ordered PtPdGe0.5Si1.5 (Pm) | GGA-PBEsol | volume per atom 15.1 Å³ per atom
CsInOS (Pmm2), external pressure of 1.5 GPa | GGA-PBE | longest Cs bond length in the first coordination shell 2.826 Å | dilatation ΔV/V -3.613 %
InYAl2N4 (Pmm2), on the lattice of InScAl2N4 | PBE0 | theoretical Eg (direct) 2.678 eV
Sb2Se2Te (R-3m), +2% isotropic strain within the (0001) plane | DFT-LDA | volume per atom 27.5 Å³ per atom [measured: unstrained Sb2Se2Te (R3m): volume 28.79 Å³/atom (diffraction)]
ordered Hg0.5Zn0.5S (Cm) | r2SCAN meta-GGA | average electron effective mass 0.11 m₀
NiN2O6 (Pa-3) | GGA-PBE | maximum site-projected spin moment 1.587 μB
LuSc2N3 (Immm) | MACE-MPA-0 (machine-learned potential) | volume per atom 12.2 Å³ per atom
FeCoNi2 (Pmma) | GGA-PBEsol | density of electronic states g(E) within roughly 0.2 eV on either side of the Fermi level 0.720 states/eV per atom | spin polarization near the Fermi level -52.32 % | maximum site-projected spin moment 2.683 μB